YCuSi (P4/nmm) | optB88-vdW | computed energy band gap 0.00 eV
B-tantalum pentoxide (C2/c), +0.75% uniaxial strain along [100] | GLLB-SC | computed energy band gap 5.55 eV [measured: unstrained Ta2O5 (phase not stated): band gap = 4.1 eV (approximate value)]
Cu₂Ge (Fm3̄m) | rSCAN | computed energy band gap 0.00 eV
C₁₄H₁₂N₂Te₄ (P1̄), at 2 GPa | DFT-r2SCAN | computed energy band gap 0.00 eV
Ga₆NP₄As (P3m1) | PBEsol+D3(BJ) | computed energy band gap 0.00 eV
rhombohedral holmium oxyfluoride | DFT-HSE06 | computed energy band gap 6.26 eV
YTaN₂O (P3₂21) | DD-r²SCANH | computed energy band gap 2.95 eV [measured: YTaN2O (alloy, Pnma): band gap = 2.1 eV (diffuse reflectance)]
AsOFCl₂ (P2₁/c) | HSE06+D3 | computed energy band gap 4.97 eV
AsTe (Fm-3m) | DFT-HSE06 | computed energy band gap 0.00 eV
Ag₅Au₂ (I4/mmm), -1% biaxial strain in the (100) plane | DFT-PBEsol | computed energy band gap 0.00 eV
Hf6RuGa2 (P-62m), at 8 GPa | rMS-RPBEl | computed energy band gap 0.00 eV
Bi2Sb2STe5 (P2/m), +1.5% biaxial strain in the (001) plane, other dimensions held | HSE06+D3 | computed energy band gap 0.49 eV
NiAg₅In₄ (C2/m), -1.2% biaxial strain in the (001) plane | DFT-HSE06 | computed energy band gap 0.00 eV
BaLuP₂O₈ (P3̄m1), -1% biaxial strain in the (0001) plane | BEEF-vdW | computed energy band gap 0.00 eV
NbPt₃S₈ (P3̄m1) | GFN1-xTB (tight binding) (remark: doubtful: it relaxed to a cell whose proportions differ from the given one's by over 8%) | computed energy band gap 0.00 eV
Pt₂Cu₂Mn (R3̄m) | DFT-r2SCAN (remark: not the ground state) | computed energy band gap 0.00 eV
NpCo₂ (Fd3̄m), +2.25% biaxial strain in the (001) plane | DFT-PBEsol | computed energy band gap 0.00 eV
Co3NiGe4 (C2/m) | DFT-HSE06 | computed energy band gap 0.00 eV
CsRbMgPb (Ama2), on the lattice of CsKMgPb | DFT-HSE06 | computed energy band gap 0.31 eV
NaGaCl₃Br (Cm), Cm order with 50% unlike pairs | DFT-HSE06 (remark: doubtful: a label or description may not fit the structure that was computed) | computed energy band gap 5.25 eV
PbCd3SSe3 (P3m1) | GLLB-SC | computed energy band gap 2.07 eV
KTlO (C2/m) | TASK | computed energy band gap 2.76 eV
TaPd7 (I4/mmm) | mBEEF | computed energy band gap 0.00 eV
CaCuOSe (P4/nmm) | r²SCAN+D3(BJ) | computed energy band gap 0.00 eV
3R delafossite YCuO₂, +2% biaxial strain in the (0001) plane | B3LYP | computed energy band gap 4.49 eV [measured: unstrained YCuO2 (phase not stated): optical gap = 3.5 eV]
ordered BiGaS₁.₅Te₁.₅ (R3m) | mBEEF | computed energy band gap 0.21 eV
V₄N (Pm3̄m), -0.5% biaxial strain in the (110) plane | DFT-PBEsol | computed energy band gap 0.00 eV
wolframite-type gallium tantalate, +3% biaxial strain in the (001) plane | DFT-r2SCAN | computed energy band gap 4.02 eV [measured: unstrained GaTaO4 (P2/c): band gap = 4.61 eV (powder, diffuse reflectance)]
Au₂InSn (R3m) | BEEF-vdW | computed energy band gap 0.00 eV
AlGaS₂Se (Cmc2₁), -0.8% biaxial strain in the (010) plane | HSE06+D3 | computed energy band gap 3.30 eV
Ag₃Cu (Pmmn) | DFT (LDA) | computed energy band gap 0.00 eV
tungsten diselenide (P6̄m2), at 4 GPa | HSE06+D3 | computed energy band gap 1.65 eV [measured: WSe2 (P-6m2): optical gap = 1.74 eV (film, 1 layer, 0 K, photoluminescence of the neutral exciton)]